{"formula": "SiTe", "sg": "C2", "xc": "HSE06+D3", "theoretical direct gap Eg,dir [eV]": 1.155}
{"formula": "trigonal Cu2ScYO4", "sg": "P-3m1, No. 164", "case": "(11-20) slab, 6.7 Å thin film", "xc": "HSE06 hybrid DFT", "theoretical direct gap Eg,dir [eV]": 3.440}
{"formula": "hexagonal AlGa2Sb3", "sg": "P6_3mc, No. 186", "case": "(10-10) slab, 7.5 Å thin film", "xc": "HISS+SOC", "theoretical direct gap Eg,dir [eV]": 1.282}
{"formula": "scheelite-type scandium vanadate", "sg": "I4_1/a, No. 88", "case": "(001) slab, 5.3 Å thin film", "xc": "DFT-LDA", "theoretical direct gap Eg,dir [eV]": 3.005, "observed": "bulk ScVO4 (I41/amd): optical gap = 3.49 eV (77 K, lowest band of the luminescence excitation spectrum)"}
{"formula": "trigonal Zn3CdS2Te2", "sg": "P3m1, No. 156", "case": "(11-20) slab, 4.1 Å thin film", "xc": "HSE06 hybrid DFT", "theoretical direct gap Eg,dir [eV]": 3.387}
{"formula": "ScTeI", "sg": "Pmmn", "case": "sheet, 2 layers", "xc": "HSE06+D3", "theoretical direct gap Eg,dir [eV]": 1.544, "hole effective mass (harmonic mean over directions) [m0]": 0.260}
{"formula": "tetragonal GeSi4", "sg": "I4_1/amd, No. 141", "xc": "HSE06 hybrid DFT", "theoretical direct gap Eg,dir [eV]": 1.065}
{"formula": "orthorhombic SrLi2AsH", "sg": "Cmcm, No. 63", "case": "(100) slab, 4.2 Å thin film", "xc": "HSE06 hybrid DFT", "theoretical direct gap Eg,dir [eV]": 2.086}
{"formula": "anticotunnite lithium oxide", "case": "(010) slab, 4.6 Å thin film", "xc": "HSE06 hybrid DFT", "theoretical direct gap Eg,dir [eV]": 3.700}
{"formula": "Pb6S2SeTe3", "sg": "C2/m", "case": "(010) surface, 6.6 Å film", "xc": "HISS", "theoretical direct gap Eg,dir [eV]": 0.574}
{"formula": "RuSeTe", "sg": "P213", "xc": "LAK", "theoretical direct gap Eg,dir [eV]": 1.071}
{"formula": "tetragonal cadmium diarsenide", "sg": "P4_12_12, No. 92", "case": "(001) slab, 20.6 Å thin film", "xc": "HISS", "theoretical direct gap Eg,dir [eV]": 2.012}
{"formula": "orthorhombic CdBa2P2", "sg": "Cmc2_1, No. 36", "xc": "DFT (PBEsol)", "theoretical direct gap Eg,dir [eV]": 0.709}
{"formula": "rhombohedral AlCdSbSe", "sg": "R3m, No. 160", "case": "(11-20) slab, 6.5 Å thin film", "xc": "mBEEF", "theoretical direct gap Eg,dir [eV]": 1.319}
{"formula": "HfSe2", "sg": "R-3m", "case": "sheet, 4 layers", "xc": "DFT-LDA", "remark": "doubtful: the gap is so narrow that the bands may be crossed or inverted", "theoretical direct gap Eg,dir [eV]": 1.228, "observed": "bulk HfSe2 (1T, P-3m1): smallest direct gap = 2.02 eV (reflectivity)"}
{"formula": "monoclinic Hg4CdS5", "sg": "Cm, No. 8", "case": "(010) slab, 8.3 Å thin film", "xc": "HSE06 hybrid DFT", "theoretical direct gap Eg,dir [eV]": 1.679}